First-principles data

- Ti2Mo2AlC3 MAX phase: DFT (PBE) modulus of rigidity 150 GPa, Young modulus 369 GPa; vs measured: Young's modulus = 374.15 GPa (polycrystal, hot-pressed, 99% dense)
- rhombohedral Fe1 La2 Li1 O6 in R-3: DFT (PBE) density 6.30 g cm⁻³, energy above the convex hull of competing phases -64 meV per atom, cohesive energy per atom 5.89 eV per atom
- tetragonal Cu2 S4 W1 in I-42m: hybrid DFT (HSE06) mean atomic volume 24.8 Å³ per atom
- monoclinic F3 P1 S1 in P21/c: r²SCAN+D4 density 2.18 g cm⁻³, energy above the convex hull of competing phases -36 meV per atom
- cubic In2 Li1 Ru1 in Fm-3m, compare: mixture: RPBE DFT-RPBE band gap energy E_g 0.00 eV
- C11b Zr2Cu: DFT (PBE) formation energy -0.15 eV per atom; vs measured: formation enthalpy = -32.85 kJ/mol (high-temperature calorimetry)
- orthorhombic Cr1 F6 K1 Ni1 in Imma: r²SCAN+U+rVV10 magnetization M 0.11 μ_B/atom
- orthorhombic As1 Fe1 Mn1 Te1 in Pmm2: r²SCAN+rVV10 formation energy -0.13 eV per atom